DFT results

We ran PBEsol on ScMg3 intermetallic (Pm-3m, cubic) and found that its cell volume per atom is 22.5 Å^3/atom.

We ran r2SCAN on ordered Ba0.25Ca0.75Se (P-3m1, trigonal) and found that its cell volume per atom is 28.9 Å^3/atom.

When the lanthanum ruthenium carbide LaRuC2 (Cmcm, orthorhombic) is calculated with r2SCAN, the cell volume per atom is 14.3 Å^3/atom.

We ran r2SCAN on B-type Dy2O3 and found that its cell volume per atom is 13.7 Å^3/atom. Experiment gives Dy2O3 (Ia-3) a volume of 15.01 Å³/atom (diffraction).

We ran r2SCAN+rVV10 on Rb4BiSnI3 (R3m) and found that its cell volume per atom is 44.7 Å^3/atom.

We ran r2SCAN on BaCo2(AsO4)2 (R-3, rhombohedral) and found that its cell volume per atom is 13.1 Å^3/atom. In experiments on BaCo2(AsO4)2 (R-3), the volume is 13.08 Å³/atom (293 K, diffraction).

When Cs2KAu3Bi2 intermetallic (R3m, rhombohedral) is calculated with r2SCAN+rVV10, the cell volume per atom is 34.5 Å^3/atom.

We ran r2SCAN on the manganese tin fluoride MnSnF4 (Cc, monoclinic) and found that its cell volume per atom is 14.2 Å^3/atom.

When La5OsS3Cl (Cm) (no spin) is calculated with r2SCAN, the cell volume per atom is 26.6 Å^3/atom.

We ran r2SCAN on TeO2 (P41212) and found that its cell volume per atom is 17.5 Å^3/atom. Experimentally, TeO2 (P212121) has a volume of 15.23 Å³/atom (diffraction).

We ran r2SCAN on the manganese cobalt silicide MnCoSi4 (Pmmm, orthorhombic) and found that its cell volume per atom is 12.5 Å^3/atom.

We ran PBE on Cs2CrS2 (Ibam) and found that its cell volume per atom is 33.2 Å^3/atom.